Calculated properties

AgHg2GaS4 in I-42m
functional: r²SCAN
a-axis lattice constant: 5.841 Å
c-axis length: 11.13 Å
ρ: 6.186 g cm⁻³
⟨dNN⟩: 2.392 Å

MgSc2Hf in P4/mmm
functional: r²SCAN
a-axis lattice constant: 3.253 Å
c-axis length: 8.857 Å
ρ: 5.186 g cm⁻³
⟨dNN⟩: 3.172 Å

In2GaAlSb2P2 in P1
functional: r²SCAN
a-axis lattice constant: 6.028 Å
lattice parameter b: 6.030 Å
c-axis length: 7.267 Å
ρ: 4.853 g cm⁻³
⟨dNN⟩: 2.500 Å

MgTa3B8 in P6/mmm
functional: PBEsol
a-axis lattice constant: 3.069 Å
c-axis length: 13.49 Å
ρ: 9.864 g cm⁻³
⟨dNN⟩: 1.991 Å

BaTaNO2 in P4mm
functional: HSE06
a-axis lattice constant: 4.046 Å
c-axis length: 4.328 Å
ρ: 8.535 g cm⁻³
⟨dNN⟩: 2.118 Å

K3AlP2 in Ibam, +1.6% biaxial strain in the (001) plane
functional: r²SCAN
a-axis lattice constant: 7.800 Å
lattice parameter b: 14.33 Å
c-axis length: 6.360 Å
ρ: 1.926 g cm⁻³
⟨dNN⟩: 2.816 Å
shortest K–neighbor distance in the first coordination shell: 3.180 Å

Ba2AgP in R-3m
functional: r²SCAN
a-axis lattice constant: 4.711 Å
c-axis length: 24.13 Å
ρ: 4.443 g cm⁻³
⟨dNN⟩: 3.294 Å

KLi2AcAs2 in C2/m
functional: HSE06
a-axis lattice constant: 7.823 Å
lattice parameter b: 4.517 Å
c-axis length: 8.803 Å
ρ: 4.590 g cm⁻³
⟨dNN⟩: 2.855 Å
average bond length from Ac to its 12 closest atoms: 3.342 Å

Ti3Ir2Ga3 in P-62m
functional: r²SCAN
a-axis lattice constant: 7.003 Å
c-axis length: 2.961 Å
ρ: 9.733 g cm⁻³
⟨dNN⟩: 2.656 Å
average bond length from Ir to its 11 closest atoms: 2.706 Å

GeSb2S4 in R-3m, -2% (0001) biaxial strain
functional: r²SCAN+rVV10
a-axis lattice constant: 3.788 Å
c-axis length: 37.95 Å
ρ: 4.696 g cm⁻³
⟨dNN⟩: 2.653 Å
shortest Ge–neighbor distance in the first coordination shell: 2.678 Å
first-shell Ge bond distance (max.): 2.678 Å

TaV3Ga2C2 in P3m1
functional: r²SCAN
a-axis lattice constant: 2.977 Å
c-axis length: 12.96 Å
ρ: 8.301 g cm⁻³
⟨dNN⟩: 2.206 Å

Al4NP2Sb in P-4m2, -0.8% (110) biaxial strain
functional: HSE06
a-axis lattice constant: 3.819 Å
c-axis length: 10.32 Å
ρ: 3.371 g cm⁻³
⟨dNN⟩: 2.258 Å
shortest P–neighbor distance in the first coordination shell: 2.343 Å
first-shell P bond distance (max.): 2.349 Å

rock-salt strontium sulfide in Fm-3m
functional: r²SCAN
a-axis lattice constant: 6.047 Å
ρ: 3.596 g cm⁻³
⟨dNN⟩: 3.023 Å
shortest S–neighbor distance in the first coordination shell: 3.023 Å
first-shell S bond distance (max.): 3.023 Å
experiment: a = 6.02 Å, density = 3.643 g/cm³

AlBNP in Pmm2
functional: r²SCAN
a-axis lattice constant: 2.797 Å
lattice parameter b: 3.345 Å
c-axis length: 4.770 Å
ρ: 3.079 g cm⁻³
⟨dNN⟩: 1.796 Å
shortest Al–neighbor distance in the first coordination shell: 1.907 Å

Ag2ZnPbTe4 in I-42m, P = 4 GPa
functional: r²SCAN
a-axis lattice constant: 6.206 Å
c-axis length: 12.68 Å
ρ: 6.794 g cm⁻³
⟨dNN⟩: 2.650 Å
shortest Ag–neighbor distance in the first coordination shell: 2.691 Å
first-shell Ag bond distance (max.): 2.691 Å

HfAg in P4/nmm
functional: PBEsol
a-axis lattice constant: 3.397 Å
c-axis length: 6.495 Å
ρ: 12.69 g cm⁻³
⟨dNN⟩: 2.852 Å

Zn2SnO4 in Cmmm
functional: HSE06
a-axis lattice constant: 5.726 Å
lattice parameter b: 8.941 Å
c-axis length: 3.226 Å
ρ: 6.303 g cm⁻³
⟨dNN⟩: 1.965 Å
experiment: Zn2SnO4 (spinel, Fd-3m): density = 6.393 g/cm³ (X-ray density)

RbKCaH4 in I4mm
functional: r²SCAN
a-axis lattice constant: 4.441 Å
c-axis length: 14.48 Å
ρ: 1.962 g cm⁻³
⟨dNN⟩: 2.409 Å

tetragonal barium metaplumbate in I4/mcm
functional: r²SCAN
a-axis lattice constant: 6.017 Å
c-axis length: 8.708 Å
ρ: 8.271 g cm⁻³
⟨dNN⟩: 2.290 Å
shortest Ba–neighbor distance in the first coordination shell: 2.774 Å
first-shell Ba bond distance (max.): 3.008 Å
experiment: BaPbO3 (perovskite, Pm-3m): density = 8.3 g/cm³

MgGeTe2 in R-3m
functional: PBEsol
a-axis lattice constant: 4.209 Å
c-axis length: 20.37 Å
ρ: 5.613 g cm⁻³
⟨dNN⟩: 2.963 Å

MgHg4STe4 in I-4m2, at 1.5 GPa
functional: r²SCAN
a-axis lattice constant: 4.524 Å
c-axis length: 31.31 Å
ρ: 7.096 g cm⁻³
⟨dNN⟩: 2.727 Å
shortest Hg–neighbor distance in the first coordination shell: 2.605 Å
first-shell Hg bond distance (max.): 2.813 Å

BeGaAlSe4 in I-4, +0.8% (001) biaxial strain
functional: HSE06
a-axis lattice constant: 5.476 Å
c-axis length: 10.60 Å
ρ: 4.406 g cm⁻³
⟨dNN⟩: 2.296 Å
shortest Al–neighbor distance in the first coordination shell: 2.410 Å
first-shell Al bond distance (max.): 2.410 Å

LiTl2GaF6 in P-3m1
functional: r²SCAN
a-axis lattice constant: 5.894 Å
c-axis length: 5.018 Å
ρ: 6.594 g cm⁻³
⟨dNN⟩: 2.120 Å

Al2BP3 in P3m1, uniaxial strain ε = +2% along [0001]
functional: r²SCAN
a-axis lattice constant: 3.638 Å
c-axis length: 9.306 Å
ρ: 2.455 g cm⁻³
⟨dNN⟩: 2.182 Å
shortest B–neighbor distance in the first coordination shell: 1.992 Å
first-shell B bond distance (max.): 2.195 Å